DFT-PBE run on GeSiO4 [C2], -0.75% biaxial strain in the (001) plane finished: lattice constant a = 5.007 Å, lattice constant b = 8.927 Å, lattice constant c = 8.547 Å, density = 2.865 g/cm³, mean distance to the nearest neighbour = 1.657 Å, shortest distance from O to its first shell of neighbours = 1.617 Å
DFT-PBEsol run on monoclinic TiPdPt2Si3Ge [Pm, monoclinic], -2.25% uniaxial strain parallel to [001] finished: lattice constant a = 5.610 Å, lattice constant b = 3.602 Å, lattice constant c = 6.049 Å, density = 9.527 g/cm³, mean distance to the nearest neighbour = 2.451 Å, shortest distance from Pd to its first shell of neighbours = 2.422 Å
DFT-PBE run on monoclinic Zr2Ti2Si3Ge [Pm, monoclinic], under biaxial strain of +2.4% in the (100) plane finished: lattice constant a = 5.166 Å, lattice constant b = 3.797 Å, lattice constant c = 7.572 Å, density = 5.234 g/cm³, mean distance to the nearest neighbour = 2.589 Å, shortest distance from Si to its first shell of neighbours = 2.464 Å
PBE+D3(BJ) run on 2H-PbI2 [P-3m1, trigonal], under biaxial strain of -2.25% in the (0001) plane finished: lattice constant a = 4.456 Å, lattice constant c = 7.127 Å, density = 6.246 g/cm³, mean distance to the nearest neighbour = 3.226 Å, shortest distance from Pb to its first shell of neighbours = 3.226 Å, longest distance from Pb to its first shell of neighbours = 3.226 Å [measured: unstrained PbI2 (2H, P-3m1): a = 4.558, c = 6.986 Å; unstrained PbI2 (P-3m1): density = 6.16 g/cm³ (specific gravity)]
DFT-PBE run on cubic Cr2CoGa [Fm-3m, cubic] finished: lattice constant a = 5.910 Å, density = 7.487 g/cm³, mean distance to the nearest neighbour = 2.559 Å
DFT-PBEsol run on Sn2CGe [R3m], +2% uniaxial strain along [1-100] finished: lattice constant a = 3.950 Å, lattice constant c = 19.78 Å, density = 6.088 g/cm³, mean distance to the nearest neighbour = 2.317 Å, shortest distance from Sn to its first shell of neighbours = 2.196 Å, longest distance from Sn to its first shell of neighbours = 2.364 Å
PBE+U run on triclinic Na3Mn2FeO6 [P-1, triclinic] finished: lattice constant a = 2.954 Å, lattice constant b = 6.421 Å, lattice constant c = 7.461 Å
PBE+U run on orthorhombic GdScO3 finished: lattice constant a = 5.793 Å, lattice constant b = 8.029 Å, lattice constant c = 5.523 Å [measured: a = 5.745, b = 7.931, c = 5.481 Å (orthorhombic perovskite, Pnma setting, powder X-ray diffraction, on the paper's own axes)]